Simulation summary

ScMgCuP2 (P3m1)
functional: HSE
calculated least direct gap: 1.45 eV

MgSb₂Te₃I₂ (P3̄m1)
functional: HSE
calculated least direct gap: 1.12 eV

RbPd₂Se₃ (R3̄m)
functional: HSE
calculated least direct gap: 1.26 eV

BaAl₂Ge₂O₈ (P3̄1c)
functional: HSE
calculated least direct gap: 5.66 eV

thallium tetrachloroaurate (C2/c)
functional: HSE
calculated least direct gap: 2.46 eV

Bi₂TeF₄ (R3̄m)
functional: HSE
calculated least direct gap: 2.31 eV

thallium bismuth disulfide (P6₃/mmc)
functional: HSE
calculated least direct gap: 1.00 eV
experimental value: TlBiS2 (R-3m): band gap 0.4 eV

Ba(OCN)I (Pnma)
functional: HSE
calculated least direct gap: 5.64 eV
calculated band gap with spin-orbit coupling: 5.33 eV

BiCuW₂O₈ (P1̄)
functional: HSE
calculated least direct gap: 2.61 eV
density: 7.88 g/cm³
energy above competing phases: 17 meV/atom
experimental value: smallest direct gap 1.95 eV (triclinic, powder, UV-vis absorption)

Mg₂OsH₆ (Fm3̄m)
functional: r²SCAN
calculated least direct gap: 3.83 eV

dilead silicate (Imm2)
functional: r²SCAN
calculated least direct gap: 3.60 eV

Sr₃Ge₂O₃Te₃ (R3m)
functional: HSE
calculated least direct gap: 1.81 eV

Ge3TeS2 (Pnma)
functional: HSE
calculated least direct gap: 1.40 eV
calculated band gap with spin-orbit coupling: 1.37 eV

NaCaYF₆ (P3)
functional: r²SCAN
calculated least direct gap: 8.60 eV

BaNbSbO₆ (Pc)
functional: r²SCAN
calculated least direct gap: 3.24 eV

BPO4 (Cm)
functional: HSE
calculated least direct gap: 8.45 eV
density: 2.57 g/cm³
energy above competing phases: 33 meV/atom
experimental value: BPO4 (I-4): density 2.81 g/cm³

strontium hydride fluoride (P6̄2m)
functional: HSE
calculated least direct gap: 5.81 eV

Ca₂MgN₂ (Cmc2₁)
functional: r2SCAN+rVV10
calculated least direct gap: 2.01 eV

TlAgTe (P2₁3)
functional: r²SCAN
calculated least direct gap: 1.56 eV

Mn₂SbBr (R3̄m)
functional: HSE
calculated least direct gap: 1.57 eV

BaPtBr₆ (F4̄3m)
functional: HSE
calculated least direct gap: 1.85 eV

La2ZnSi3O10 (P-1)
functional: HSE
calculated least direct gap: 6.33 eV

Mg(ClO2)2 (P21/c)
functional: HSE
calculated least direct gap: 4.64 eV

tin dibromide (Pnna)
functional: HSE
calculated least direct gap: 2.89 eV
experimental value: SnBr2 (Pnma): band gap 3.4 eV (powder, 300 K, diffuse reflectance)